Crystal, Space group, System, experimental value, Theory, Remark, Result
L12 Pt3V, -, "magnesium-on-platinum substitution, 4.17% Mg", -, DFT-r2SCAN, -, electronic density of states near the Fermi level (within about 0.4 eV) 0.798 states/eV per atom; spin polarization ratio near the Fermi energy 68.46 %; largest local spin magnetic moment μ_spin 1.831 Bohr magnetons
AlLuC, "P2_1/m, No. 11", -, -, optB88-vdW, -, electronic density of states near the Fermi level (within about 0.4 eV) 0.136 states/eV per atom
PtNi4U, "R3m, No. 160", -, -, HISS, -, electronic density of states near the Fermi level (within about 0.4 eV) 0.549 states/eV per atom
TlCs2As, "P2_1/m, No. 11", "(010) surface, 9.9 Å film", -, HSE12s, -, calculated electronic band gap 0.88 eV
AlWTaTi, -, "film, in (110) orientation,, about 12 Å thick", -, WC, -, electronic density of states near the Fermi level (within about 0.2 eV) 0.778 states/eV per atom
Au4ScCa, "P4/mmm, No. 123", "(110) surface, 10.1 Å film", -, SevenNet-l3i5 (machine-learned potential), -, surface energy per unit area 0.53 J/m²
CdClI, -, nanosheet, -, DFT-PBEsol, -, electron affinity 3.51 eV
SnMg2SiN4, "P2_1, No. 4", -, -, DFT-HSE06, -, a 5.613 Å; cell length b 5.132 Å; unit cell dimension c 6.701 Å
Hg3Zn3Ni8Ge2, "Amm2, No. 38", -, -, DFT-r2SCAN, -, formation enthalpy 0.03 eV atom⁻¹
Fe3MnHf4, "P4/mmm, No. 123", -, -, DFT-PBEsol, -, a 3.100 Å; unit cell dimension c 12.42 Å; density 13.02 g/cm^3; average distance from each atom to its closest neighbor 2.675 Å; minimum atomic pair distance r_min 2.666 Å
Cd2SSe, I41/amd, "neutral Se vacancy, 32-atom cell, from the pure elements", -, MS0, doubtful: it includes the strain energy of another functional's geometry, formation energy E_f 1.99 eV
Ni2VGe, -, "film, in (010) orientation,, about 8 Å thick (on the ordered crystal's own axes), with Pt for the outermost Ni", -, rev-vdW-DF2, -, electron work function 4.96 eV
AlIn5As6, "P-1, No. 2", "neutral interstitial aluminum, 36-atom cell", -, r2SCAN+D3(BJ), -, electronic density of states near the Fermi level (within about 0.4 eV) 0.373 states/eV per atom
Sc3C, R-3m, -, -, DFT-r2SCAN, -, a 3.318 Å; unit cell dimension c 24.93 Å; density 3.079 g/cm^3; average distance from each atom to its closest neighbor 2.535 Å; minimum atomic pair distance r_min 2.275 Å
Rb2MgCdF6, P4/mmm, "Cl substituting for F (next to 2 Cd), 1 in 18", -, DFT-HSE06, -, a 5.990 Å; unit cell dimension c 4.569 Å; mean dopant-site bond length (CN = 2) 2.486 Å; relative change in volume per atom 5.686 %
In5N2P3, "Cm, No. 8", "neutral phosphorus vacancy (site 3 of 3), 30-atom cell, from the pure elements", -, DFT-HSE06, doubtful: it includes the strain energy of another functional's geometry, formation energy E_f 2.22 eV
Au2La3, "Fmmm, No. 69", -, -, BEEF-vdW, -, electronic density of states near the Fermi level (within about 0.4 eV) 1.237 states/eV per atom
SnSrS2, "P2_1/m, No. 11", -, -, DFT-HSE06, -, calculated electronic band gap 0.74 eV
Mo3NbTa2, "P4/mmm, No. 123", -, -, DFT-r2SCAN, -, electronic density of states near the Fermi level (within about 0.2 eV) 0.654 states/eV per atom
tetragonal NbKO3, -, "nickel-on-niobium substitution, 16.7% Ni", -, DFT-HSE06, doubtful, calculated largest spacing between adjacent energy levels near the Fermi level 1.214 eV
Y3Sc2InN6, C2/m, -, -, DFT-PBEsol, -, harmonic mean of the directional hole effective masses 0.451 m0; isotropic shear modulus μ (Hill approximation) 118.5 GPa; isotropic Young's modulus in the Voigt–Reuss–Hill (VRH) scheme 291.3 GPa; Poisson's ratio from the Hill-averaged bulk and shear moduli 0.230; polycrystalline P-wave velocity 7.566 km s⁻¹
Au3Pd4, -, "film, in (001) orientation,, about 10 Å thick ({110} on the underlying cubic axes), with Ni for the outermost Pd", -, DFT-PBEsol, -, net magnetic moment μ 0.24 μB/atom
tetragonal perovskite TiBaO3, -, -, "volume 12.81 Å³/atom (298 K, diffraction)", optB88-vdW, -, V/N 13.4 Å3/atom
Nb3TaC2, "Pmn2_1, No. 31", -, -, DFT-r2SCAN, -, electronic density of states near the Fermi level (within about 0.4 eV) 0.311 states/eV per atom